DFT results

Q: What does DFT-PBEsol give for CdMg3Se2Te2 [Pm]?
A: The m_e* is 0.15 m₀.

Q: What does rSCAN give for InCu₂ScO₄ [C2/m, #12]?
A: The m_e* is 0.54 m₀.

Task: estimate the DFT-r2SCAN result for Ti₂SiO₆ [C2, #5] (uniaxial [001] strain of -1%) (remark: doubtful).
Answer: m_e* 1.77 m₀

Q: What does DFT-PBE give for In₂GeHfO₇ [Cm, #8]?
A: The m_e* is 0.37 m₀.

Task: estimate the DFT (LDA) result for cadmium tellurate [F4̄3m, #216] (at p = 1.5 GPa).
Answer: m_e* 0.30 m₀

Q: What does AM05 give for K2SnGeCl6 [Pm] (remark: doubtful)?
A: The m_e* is 2.22 m₀.

Task: estimate the PW91 result for Cu3TeS3Cl [R3m] (-0.8% biaxial strain in the (10-10) plane).
Answer: m_e* 0.36 m₀

Q: What does DFT-r2SCAN give for scandium orthoniobate [P4̄m2, #115] (remark: doubtful)?
A: The m_e* is 0.68 m₀.

Q: What does PBE+U give for Cu2S [Pn-3m]?
A: The m_e* is 0.36 m₀.

Task: estimate the rev-vdW-DF2 result for SnGeO₂ [Aem2, #39].
Answer: m_e* 0.43 m₀

Task: estimate the DFT-PBE result for Co₄CdZnO₈ [F4̄3m, #216].
Answer: m_e* 1.05 m₀

Q: What does DFT-PBEsol give for PbTi2SnO6 [P4/mmm] (remark: doubtful)?
A: The m_e* is 0.65 m₀.

Task: estimate the DFT-PBE result for silicon dioxide [C2, #5].
Answer: m_e* 0.58 m₀
In the lab, SiO2 (amorphous) shows an electron mass of 0.5 m_e (film, tunnelling effective mass, thermally grown thin oxide, Fowler-Nordheim tunnelling).

Task: estimate the DFT (LDA) result for SiGe₅N₈ [Pm, #6] (biaxial ε_∥ = +1.5%, (001) plane).
Answer: m_e* 0.30 m₀

Task: estimate the DFT-PBE result for aluminium niobate [Imm2, #44] (biaxial ε_∥ = +1%, (001) plane) (remark: doubtful).
Answer: m_e* 1.56 m₀

Task: estimate the r2SCAN+D3(BJ) result for strontium titanium oxide [P6₃/mmc, #194] (biaxial ε_∥ = +2.4%, (0001) plane).
Answer: m_e* 0.69 m₀
Measurements on SrTiO3 (Pm-3m) find an electron mass of 1.5 mₑ (a cyclotron mass, at a low temperature, by quantum oscillations, on electron-doped single crystals).